{"compound": "Mg2Cd3SSe4", "space_group": "R3m", "method": "PET-MAD-S 1.6 (machine-learned potential)", "elastic constant C44 [GPa]": 14.88, "Poisson's ratio (Hill average)": 0.350, "longitudinal speed of sound in a polycrystal [km/s]": 4.017, "transverse speed of sound in a polycrystal [km/s]": 1.931, "elastic Debye temperature [K]": 215.3}
{"compound": "Lu2Sc2HfN4", "space_group": "Cm, #8", "method": "PET-OMat-S (machine-learned potential)", "formation energy [eV/atom]": -1.69}
{"compound": "In8Al4P6SbAs5", "space_group": "Cm, #8", "method": "r²SCAN", "formation energy [eV/atom]": -0.42}
{"compound": "HfW2TiSi4", "space_group": "Pm", "method": "TASK", "density of states within about 0.4 eV of the Fermi level [states/eV per atom]": 0.348}
{"compound": "bcc Nb", "system": "Pd(Nb) defect, site fraction 1/32", "method": "LDA", "density of states within about 0.4 eV of the Fermi level [states/eV per atom]": 1.341}
{"compound": "Rb2AgCoCl6", "space_group": "Fm-3m", "system": "neutral Ag vacancy, 40-atom cell", "method": "HSE06", "calculated widest gap near the Fermi level [eV]": 0.506}
{"compound": "Au2Ag7", "space_group": "P-31m, #162", "system": "Ni(Au) defect, with 25% nickel", "method": "PBEsol", "density of states within about 0.4 eV of the Fermi level [states/eV per atom]": 0.365}
{"compound": "Na2Ga2O2SSe", "space_group": "Pm, #6", "system": "V(Se)^{0} defect, 32-atom supercell, referenced to the pure elements", "method": "PET-OMAD-S (machine-learned potential)", "formation energy [eV]": 2.35}
{"compound": "Pb2SnS3(0 1 0) surface", "space_group": "Pmmn, #59", "system": "18.6 Å slab", "method": "LDA", "ionization potential [eV]": 4.58}
{"compound": "Cu2Ge3O8", "space_group": "C2/m, #12", "method": "PBEsol", "remark": "not the ground state", "formation energy [eV/atom]": -1.30}
{"compound": "Ti6MoCu(1 0 0) surface", "space_group": "I4/mmm, #139", "system": "4.3 Å slab", "method": "SOGGA", "work function [eV]": 4.08}
{"compound": "TaMoNiAl(1 1 0) surface", "space_group": "F-43m, #216", "system": "6.5 Å slab", "method": "PBEsol", "work function [eV]": 4.56}
{"compound": "Hf2NbMoC4", "space_group": "R3m", "system": "(11-20) surface, 4.8 Å film", "method": "r2SCAN+D3(BJ)+SOC", "density of states within about 0.2 eV of the Fermi level [states/eV per atom]": 0.399}
{"compound": "ordered W0.6875Mo0.3125", "space_group": "Pm, #6", "system": "V(W)^{0} defect (site 1 of 8), 32-atom supercell, W-rich conditions", "method": "PET-OMat-S (machine-learned potential)", "formation energy [eV]": 3.22}
{"compound": "Ag2GaSnSe4", "space_group": "I-4, #82", "system": "Mn(Ag) defect (site 1 of 2), site fraction 1/10", "method": "PBEsol", "substitution energy [eV]": -0.11}
{"compound": "Zr2InGa2", "space_group": "P4/mbm, #127", "system": "Ge(Ga) defect, site fraction 1/12", "method": "PBEsol", "density of states within about 0.4 eV of the Fermi level [states/eV per atom]": 0.513}
{"compound": "Sr2Ca3Zn2", "space_group": "P-1, #2", "system": "Sr(Ca)^{0} defect (3-fold site), 35-atom supercell, referenced to the pure elements", "method": "r²SCAN", "formation energy [eV]": 0.12}
{"compound": "BaIn(0 0 1) surface", "space_group": "Cmcm, #63", "system": "5.5 Å slab", "method": "PBEsol", "calculated band gap [eV]": 0.00}
{"compound": "MnAsSe4", "system": "2D form", "method": "PBEsol", "work function [eV]": 5.32}
{"compound": "orthorhombic MgGeN2", "method": "GW (G0W0 from r2SCAN)", "calculated widest gap near the Fermi level [eV]": 4.399, "calculated gap between filled and empty levels [eV]": 4.399, "measured": "MgGeN2 (Pna21): band gap 4.28 eV (film, optical transmittance)"}
{"compound": "Ta3W4Mo", "space_group": "P4/mmm, #123", "method": "PET-OMAD-S (machine-learned potential)", "elastic constant C44 [GPa]": 75.79, "Poisson's ratio (Hill average)": 0.355, "longitudinal speed of sound in a polycrystal [km/s]": 4.456, "transverse speed of sound in a polycrystal [km/s]": 2.111, "elastic Debye temperature [K]": 279.0}
{"compound": "In2ZrSe3", "space_group": "P21/m, #11", "method": "r2SCAN+rVV10", "mean spacing of the layers [Å]": 10.28}
{"compound": "Ca2Cu3ZnGa4", "space_group": "P-4m2, #115", "system": "Al(Ga) defect (site 3 of 3), site fraction 1/16", "method": "SevenNet-l3i5 (machine-learned potential)", "substitution energy [eV]": 0.26}
{"compound": "Ag2CrGaF8", "space_group": "Cmmm", "system": "(010) surface, 7.6 Å film", "method": "HISS", "largest spin moment on one atom [μB]": 2.576}
{"compound": "MgHg3Zn2S6", "space_group": "Cm, #8", "method": "HSE06", "lattice constant a [Å]": 14.96, "lattice constant b [Å]": 4.022, "lattice constant c [Å]": 9.619}
{"compound": "Cu4Zn3Al2(10-10) surface", "space_group": "P-3m1, #164", "system": "14.3 Å slab", "method": "PBEsol", "remark": "doubtful: the cells may differ in a second way, such as a distortion that only some of them made, so their differences needn't come from the stated change", "surface energy [J/m2]": 1.26}
{"compound": "Na3B20", "space_group": "Cmmm, #65", "system": "V(B)^{0} defect (site 4 of 6), 46-atom supercell, B-rich conditions", "method": "r²SCAN", "formation energy [eV]": 3.50}
{"compound": "MnAg3Se4", "space_group": "I-42m, #121", "system": "Re(Mn) defect, site fraction 1/4", "method": "PBEsol", "substitution energy [eV]": 0.84}
{"compound": "Al4N3P", "space_group": "Pm, #6", "system": "F(i)^{0} defect, periodic cell with 32 atoms", "method": "LDA", "remark": "doubtful", "calculated widest gap near the Fermi level [eV]": 0.782}
{"compound": "Cu2CdSnSSe3", "space_group": "Cm, #8", "system": "Cl(Se) defect (site 2 of 2), site fraction 1/12", "method": "MACE-MPA-0 (machine-learned potential)", "substitution energy [eV]": -0.20}
{"compound": "Ba3MgAg2", "space_group": "P4/mmm, #123", "method": "r²SCAN", "lattice constant a [Å]": 4.127, "lattice constant c [Å]": 12.90, "density [g/cm³]": 4.929, "mean distance to the nearest neighbour [Å]": 3.577, "shortest distance between two atoms [Å]": 3.527}
{"compound": "CaMgAsO4F", "space_group": "C2/c, #15", "method": "HISS", "calculated widest gap near the Fermi level [eV]": 7.439, "calculated gap between filled and empty levels [eV]": 7.439}